bcc tungsten | GFN1-xTB (tight binding) | volume: 17.1 Å³ per atom [expt.: volume 15.85 Å³/atom (298 K, diffraction)]